With MACE-MPA-0 (machine-learned potential), we obtain for ZrTi2N3 [I4/mmm] an average volume per atom of 11 Å^3/atom. As measured, unstrained SiO2 (P3221) has a volume of 12.57 Å³/atom (diffraction). With PBEsol, we obtain for low quartz (SiO₂) ((0001) biaxial strain, ε = +2.4%) an average volume per atom of 13 Å^3/atom. Calculations on monoclinic YScSi₂O₇ [#5] ((001) plane strained biaxially by +1.5%, remaining dimensions unchanged) with LDA (remark: doubtful) yield a reciprocal of the direction-averaged inverse hole effective mass of 2.201 mₑ. Experiment gives V5B2Si (I4/mcm) a volume of 11.38 Å³/atom (diffraction). Calculations on V5B2Si [I4/mcm] with MACE-MPA-0 (machine-learned potential) yield an average volume per atom of 11 Å^3/atom. With PBEsol, we obtain for trigonal intermetallic AgCu₂Al [#156] (pressure: 7.5 GPa) a ΔV/V0 of -4.764 %. With r2SCAN+rVV10, we obtain for tetragonal Cr₂ZrCN₂ [#107] ((001) biaxial strain, ε = -2.4%) a total magnetic moment per atom of 0.9 μB per atom. Calculations on monoclinic BaAl₂ZrO₆ (barium aluminum zirconium oxide) [#11] (pressure: 6 GPa) with rigid-ion Morse (force field) yield an average volume per atom of 12 Å^3/atom. With PBEsol, we obtain for monoclinic Pb₄SnTe₅ (lead tin telluride) [#12] ((100) biaxial strain, ε = +0.5%) an average volume per atom of 33 Å^3/atom. Calculations on cubic BaCaMgTeO₆ [#216] with HSE06@PBE yield a computed bandgap of 4.2 eV. With PBE, we obtain for tetragonal MgLu₂O₄ (magnesium lutetium oxide) [#139] a reciprocal of the direction-averaged inverse hole effective mass of 1.294 mₑ. When unstrained In2S3 (I41/amd) is measured, a = 7.607, c = 32.301 Å (80 K, high-resolution powder XRD). When unstrained In2S3 (β, I41/amd) is measured, the density is 4.61 g/cm³. With LDA, we obtain for tetragonal In₂S₃ (indium sulfide) [#141] ((001) biaxial strain, ε = -1.5%) a unit cell dimension a of 7.454 Å, a c of 32.86 Å, a ρ of 4.742 g/cm^3, an average nearest-neighbour interatomic distance of 2.489 Å, a min. In–1NN distance of 2.449 Å and a longest In–neighbour distance in the first coordination sphere of 2.642 Å. With r²SCAN, we obtain for orthorhombic V₂Se₅ (vanadium selenide) [#55] (pressure: 3 GPa) a density of states within about 0.4 eV of the Fermi energy of 0.585 states/eV per atom, a spin polarization near EF of 33.32 % and a largest local spin magnetic moment μ_spin of 1.325 μB. With PBE, we obtain for orthorhombic GeSi₄C₄Sn [#44] ((001) biaxial strain, ε = +1%) a density of states within about 0.2 eV of the Fermi energy of 0.098 states/eV per atom and an average in-plane stress (tensile positive) of 2.789 GPa. With LDA, we obtain for orthorhombic AgInClBr [#38] a computed bandgap of 0.9 eV. With PBE, we obtain for orthorhombic intermetallic YHfCoNi [#26] an E_f of -0.3 eV/atom. Calculations on thenardite-type Ag₂SO₄ ((100) biaxial strain, ε = -2%) with PBEsol yield an electron effective mass of 0.48 mₑ. Calculations on trigonal In₄BSc₃N₈ [#156] with HSEsol yield a computed bandgap of 1.3 eV. Calculations on CdMg4S4Te [R3m] with PBE yield a reciprocal of the direction-averaged inverse hole effective mass of 0.338 mₑ. With HSE06@PBE, we obtain for a sheet of MoSe2 (+1.2% uniaxial strain in its plane, at right angles to a shortest lattice vector) a computed minimum direct energy gap of 1.857 eV. With TPSS, we obtain for trigonal YScInN₃ (yttrium scandium indium nitride) [#156] an electron effective mass of 0.46 mₑ. Measurements on unstrained GeO2 (rutile, P42/mnm) find a band gap of 4.68 eV. Calculations on rutile GeO₂ [#136] ((001) biaxial strain, ε = -1.2%) with WC yield a computed bandgap of 1.6 eV. As measured, unstrained CeNiSi2 (Cmcm) has a band gap of 0 eV (a metal, no gap). With LDA, we obtain for orthorhombic CeNiSi₂ (cerium nickel silicide) [#63] ((001) biaxial strain, ε = -3%) a computed bandgap of 0.0 eV. With PET-MAD-S 1.6 (machine-learned potential), we obtain for tetragonal Hf₃Zr₃TiN₇ (hafnium zirconium titanium nitride) [#107] an average volume per atom of 12 Å^3/atom. With PBEsol, we obtain for an isolated sheet of GeS (uniaxial strain εyy = +2.4%, y in-plane and ⊥ shortest lattice vector) (remark: doubtful) a unit cell dimension b of 4.129 Å.